First-principles data

| compound | space group | case | functional | remark | result | measured |
|---|---|---|---|---|---|---|
| gallium antimonide | - | - | optB86b-vdW | - | bulk modulus 48 GPa | bulk modulus = 57.92 GPa |
| In2Al4As4BiP | P3m1, trigonal | m/n superlattice, m = 1, n = 1 | DFT-PBEsol | - | formation energy -0.24 eV/atom | - |
| InAlAsBi | Pmm2, orthorhombic | - | PET-MAD-S 1.6 (machine-learned potential) | - | formation energy -0.21 eV/atom | - |
| InAl2As2Bi | P3m1, trigonal | - | DFT (r2SCAN) | - | density 5.313 g/cm³; mean distance to the nearest neighbour 2.569 Å; lattice constant a 4.237 Å; lattice constant c 10.61 Å; mean distance from Bi to its 4 nearest neighbours 2.771 Å | - |
| ThNCl | P4/nmm | - | hybrid DFT (HSE06) | - | calculated band gap 3.66 eV | band gap = 3.79 eV (UV-vis diffuse reflectance) |
| zinc indium sulfide | - | free-standing 2D crystal, double layer, interlayer rotation 180°, S at the Zn top site | DFT (LDA) | doubtful | work function 7.12 eV | - |
| WSTe | - | free-standing 2D crystal, 180°-twisted bilayer with S in the hollow position | DFT-PBE | doubtful | work function 3.07 eV | - |
| VAsBr | - | sheet, two layers, turned 180°, As over a hollow | PBE+D3(BJ) | - | density of states within about 0.2 eV of the Fermi level 0.642 states/eV per atom; spin polarisation near the Fermi level -23.35 %; largest spin moment on one atom 0.759 μB; binding energy of the two layers 0.575 J/m² | - |
| antifluorite magnesium germanide | Fm-3m, cubic | - | DFT-PBE | doubtful: it includes the strain energy of another functional's geometry | formation energy -0.27 eV/atom | formation enthalpy = -115 kJ/mol, or -0.398 eV/atom |
| In2Al2As3Sb | C2 | - | PBEsol+D3(BJ) | doubtful: it includes the strain energy of another functional's geometry | formation energy -0.18 eV/atom | - |
| TiMoS4 | P-6m2, hexagonal | - | PBE+D3(BJ) | doubtful | density of states within about 0.4 eV of the Fermi level 0.229 states/eV per atom | - |
| AsSbSe2Te | - | free-standing 2D crystal | HSE03 | doubtful | electron affinity 4.57 eV | - |
| molybdenum ditelluride | - | free-standing 2D crystal | DFT (LDA) | - | formation energy -0.19 eV/atom | - |
| ordered Al0.5Ga0.5BP2 | P3m1, trigonal | m/n superlattice, m = 1, n = 1 | DFT-PBE | - | calculated band gap 0.39 eV | - |
| InGaNAs | Pc, monoclinic | m/n superlattice, m = 2, n = 2 | DFT-PBEsol | - | volume 18.8 Å³/atom | - |
| CoAgCu2 | I4/mmm | - | EAM (force field) | not the ground state | shear modulus (Hill average) 27.60 GPa; Young's modulus (Hill average) 77.03 GPa; elastic constant C11 138.4 GPa; elastic constant C12 116.4 GPa; elastic constant C13 115.1 GPa; elastic constant C33 135.1 GPa | - |
| ScSbTe3 | - | free-standing 2D crystal, bilayer, one layer rotated by 180°, Te over deeper-lying Te | DFT (LDA) | doubtful | ionization potential 3.56 eV | - |
| Cd4TeSSe2 | P3m1 | 3 + 3 superlattice | PET-OMat-S (machine-learned potential) | - | volume 30.4 Å³/atom | - |
| ordered GaAs0.5P0.5 | P-4m2, tetragonal | m/n superlattice, m = 2, n = 2 | GFN1-xTB (tight binding) | - | elastic Debye temperature 315.1 K | - |
| bismuth telluride | - | free-standing 2D crystal, 2L, θ = 180°, Te atop Te | RPBE+D3 | - | binding energy of the two layers 0.157 J/m² | - |
| CaAl2PbSi | P3m1 | - | DFT-PBE | - | density of states within about 0.4 eV of the Fermi level 0.264 states/eV per atom | - |
| CuAgPdSn | Pm, monoclinic | m/n superlattice, m = 1, n = 1 | DFT-PBE | - | density of states within about 0.4 eV of the Fermi level 0.351 states/eV per atom | - |
| ordered In0.5GaAl0.5O3 | R3, rhombohedral | - | DFT-PBEsol | - | volume 10.3 Å³/atom | - |
| ZrVSiGe | Pmm2, orthorhombic | - | WC | - | density of states within about 0.4 eV of the Fermi level 0.808 states/eV per atom | - |